Ga4TeSe2S (space group #156), ordered, space group P3m1, 12% unlike pairs
functional: MACE-MPA-0+D3(BJ) (machine-learned potential)
volume: 25.1 Å3/atom

Ti2Ag (space group #139)
functional: LDA
volume: 16.0 Å3/atom

RuIr (space group P-6m2), -3% biaxial strain in the (0001) plane
functional: PBEsol
lattice parameter along the a axis: 2.627 Å
c-axis length: 4.380 Å
volumetric mass density: 18.61 g cm⁻³
mean distance to the closest neighbouring atom: 2.627 Å
d_min(Ru–first shell): 2.627 Å
maximum first-shell bond length around ruthenium: 2.664 Å

Bi4S3Te3 (space group #12), at p = 3 GPa
functional: MACE-MPA-0+D3(BJ) (machine-learned potential)
volume: 28.7 Å3/atom

Pd3Au5 (space group #139)
functional: PET-OMat-S (machine-learned potential)
volume: 16.9 Å3/atom

FeTaO4 (space group #65)
functional: PET-OMat-S (machine-learned potential)
remark: not the ground state
energy relative to the P21/c phase: -3.25 meV atom⁻¹

Ba3WO6 (space group R-3)
functional: r2SCAN
volume: 18.5 Å3/atom

fluorite-type NiSi2, uniaxial [001] strain of +3.6%, laterally clamped
functional: r2SCAN
electronic DOS in a window of about ±0.2 eV centered on the Fermi energy: 0.280 states/eV per atom
average Fermi velocity: 7.380 10⁵ m/s

PtNi6 (space group #166), magnetic ordering: ferromagnetic
functional: optB88-vdW
electronic DOS in a window of about ±0.4 eV centered on the Fermi energy: 1.550 states/eV per atom
electron spin polarization in an energy window around E_F: -65.26 %
maximum local spin moment: 0.681 μ_B

W2SSeTe2 (space group #156), under biaxial strain of +3% in the (0001) plane
functional: r²SCAN+D3(BJ)
strain perpendicular to the (0001) plane: -1.239 %

Ag2Se (space group #139), under biaxial strain of +1% in the (001) plane, other dimensions fixed
functional: PBE
calculated band gap E_g: 0.00 eV
expt.: unstrained Ag2Se (P212121): band gap 0.07 eV (approximate)

Pt3TeS2Se3, sheet, -1% biaxial strain in its plane
functional: PBEsol
calculated minimum direct energy gap: 1.435 eV

Ag2ZnHgAs2S6 (space group #1)
functional: rVV10
remark: doubtful: it includes the strain energy of another functional's geometry
ΔH_f: -0.31 eV per atom

Mg2Zn3O5 (space group #160)
functional: PBE
directionally averaged hole effective mass (harmonic mean): 0.823 mₑ

Zr2WMo3N6 (space group #156), under biaxial strain of +2% in the (11-20) plane
functional: PET-OMat-S (machine-learned potential)
volume: 11.1 Å3/atom

Sr2PdO3 (space group #71), [001] axis strained uniaxially by +1%
functional: PET-OMat-S+D3(BJ) (machine-learned potential)
volume: 15.1 Å3/atom
expt.: unstrained Sr2PdO3 (Immm): volume 15.05 Å³/atom (diffraction)

delta-WN
functional: LDA
volume: 9.9 Å3/atom
expt.: volume 10.23 Å³/atom (diffraction)

L12 Fe3Ni (space group #221), [001] axis strained uniaxially by -0.5%
functional: PBE
electronic DOS in a window of about ±0.2 eV centered on the Fermi energy: 1.289 states/eV per atom
average Fermi velocity: 2.784 10⁵ m/s
electron spin polarization in an energy window around E_F: -2.30 %
maximum local spin moment: 2.081 μ_B

SnSiO4 (space group #20), [100] axis strained uniaxially by +0.8%
functional: HSE06@PBE
calculated band gap E_g: 4.73 eV

In2GaAlO6 (space group R3)
functional: PBE
calculated minimum direct energy gap: 2.063 eV

Ag2PdP2O7 (space group #15)
functional: HSE06@PBE
calculated band gap E_g: 3.05 eV

TaNbP2 (space group #44), ordered, space group Imm2, 33% unlike pairs
functional: PET-OMAD-S (machine-learned potential)
volume: 15.5 Å3/atom

TaCr5N6 (space group P-6m2), -3% biaxial strain in the (0001) plane
functional: PBEsol
electronic DOS in a window of about ±0.4 eV centered on the Fermi energy: 0.576 states/eV per atom

K2GaBO4 (space group #216)
functional: PBEsol
volume: 13.5 Å3/atom

Nb2O5 (space group #8)
functional: r2SCAN
volume: 12.8 Å3/atom
expt.: Nb2O5 (C2/c): volume 11.91 Å³/atom (diffraction)

HfSiC2 (space group #186)
functional: SevenNet-0 (machine-learned potential)
Voigt–Reuss–Hill shear modulus: 67.89 GPa
modulus of elasticity (Hill average): 182.0 GPa
elastic constant C11: 314.5 GPa
elastic constant C12: 150.3 GPa
elastic constant C13: 117.8 GPa
elastic constant C33: 315.5 GPa

Na4Ag4SeSTe2 (space group I4mm), +1.2% biaxial strain in the (001) plane
functional: PBEsol
volume: 22.8 Å3/atom

W3MoO12 (space group #25)
functional: HSE06@PBE
calculated minimum direct energy gap: 1.977 eV

InGa3Al3As7 (space group #8)
functional: PBEsol
electron effective mass m*: 0.06 mₑ

PtCu4Al2 (space group #160), [0001] axis strained uniaxially by +1.6%
functional: PET-OMAD-S (machine-learned potential)
energy relative to the unstrained structure: 1.806 meV atom⁻¹
stress along the uniaxial loading direction (positive for tension): 2.710 GPa

NbC (space group P63/mmc), on the lattice of NbN
functional: PBEsol
frequency of the lowest Γ-point optical mode (negative values denote imaginary frequencies): -104.4 cm^-1

ZnGeN2 (space group #156)
functional: PBE+D3
remark: doubtful: it includes the strain energy of another functional's geometry
ΔH_f: -0.20 eV per atom